DFT results

InGaAsSb (P3m1), -0.5% biaxial strain in the (0001) plane | PBE | volume 29.8 Å³/atom
Cs2SnGeBr6 (P4/mmm) | PBEsol | lattice constant a 5.640 Å | lattice constant c 22.46 Å | density 4.353 g/cm³ | mean distance to the nearest neighbour 3.015 Å | shortest distance from Sn to its first shell of neighbours 2.820 Å | longest distance from Sn to its first shell of neighbours 2.898 Å
ordered GeS0.2Te0.8 (Cm), -1.2% equibiaxial strain in (001) | r2SCAN | lattice constant a 7.650 Å | lattice constant b 4.071 Å | lattice constant c 16.95 Å | density 5.725 g/cm³ | mean distance to the nearest neighbour 2.705 Å | shortest distance from Te to its first shell of neighbours 2.796 Å
BiSb3Te6, two-dimensional structure | HSE06@PBE | calculated band gap 1.11 eV
Mg3CdZn2Te6 (P3m1) | r2SCAN | density 4.639 g/cm³ | mean distance to the nearest neighbour 2.728 Å | lattice constant a 4.492 Å | lattice constant c 22.15 Å | mean distance from the Te site to its 4 nearest neighbours 2.758 Å
Au (gold) (Fm-3m) | RPBE | density of states within about 0.2 eV of the Fermi level 0.290 states/eV per atom | mean Fermi velocity 13.59 10⁵ m/s
Ga2AlN3 (Cm), +1.5% equibiaxial strain in (001) | PBE | energy relative to the unstrained cell 5.303 meV/atom | mean in-plane stress, positive in tension 4.992 GPa
CrTaN2 (P4/mmm), ferromagnetic | PBEsol | net moment 0.63 μB/atom
InVP2Br2 (P-6m2), -1% equibiaxial strain in (0001) | SCAN | density of states within about 0.2 eV of the Fermi level 0.531 states/eV per atom
NaFeO2 (sodium ferrite) (C2/m), +1% biaxial strain parallel to (100), zero out-of-plane strain | PBE | net moment 0.00 μB/atom; vs experimental value: unstrained NaFeO2 (R-3m): saturation moment per atom = 1.25 μB (in a saturating field, pulsed-field magnetization to 25 T)
Au2InGaO4 (C2/m), uniaxial strain ∥ [001]: -1% | PBEsol | volume 13.2 Å³/atom
InAlPAs (Pmm2), +3% equibiaxial strain in (001) | PET-OMat-S (machine-learned potential) | energy relative to the unstrained cell 12.40 meV/atom | mean in-plane stress, positive in tension 2.604 GPa